Calculated properties

Crystal  Symmetry  Functional  Remark  Elastic constant C11 [GPa]  Elastic constant C12 [GPa]  Elastic constant C13 [GPa]  Elastic constant C33 [GPa]  Elastic constant C44 [GPa]  Elastic constant C66 [GPa]  measured
hashemite (BaCrO4)  -  LDA  from a calculation that gave no moduli  111  58.5  48.8  128  0.2  20.4  -
Mg7Si4O14(OH)2  C2, #5  vdW-DF2  in the model cell's axes, which needn't be the real crystal's  233  55.8  74.0  261  80.1  77.7  -
rock-salt CrN  Fm-3m, #225  vdW-DF-cx  in the listed cell's axes, as a mean over any domains of the calculated Pmmn structure  591  110  110  591  119  119  CrN (Fm-3m): C11 = 540 GPa (film, X-ray diffraction strain analysis of a polycrystalline coating)
C15 HfV2  Fd-3m  BLYP  from a calculation that gave no moduli  136  137  137  136  -0.6  -0.6  C11 = 128 GPa (Laves C15, 200 K), C12 = 102 GPa (Laves C15, 200 K), C44 = 17 GPa (Laves C15, 200 K)
Re3B  Cmcm  GGA-PBE  from a calculation that gave no moduli  586  263  259  543  -48.6  231  -
B4C  Cm, #8  r2SCAN+D4  in the model cell's axes, which needn't be the real crystal's  527  95.2  91.2  579  221  202  -
W5B21  P63/m, #176  RPBE  in the model cell's axes, which needn't be the real crystal's  594  105  138  514  250  244  -
FeAl2O4  Fd-3m  PBE+U  in the listed cell's axes, as a mean over any domains of the calculated I4_1/amd structure  250  151  151  250  114  114  C11 = 266 GPa (hercynite, spinel, single crystal, 298 K), C12 = 182.5 GPa (hercynite, spinel, single crystal, 298 K), C44 = 133.5 GPa (hercynite, spinel, single crystal, 298 K)
CoFe2O4  Imma  HSE  in the model cell's axes, which needn't be the real crystal's  318  121  153  272  84.3  57.5  -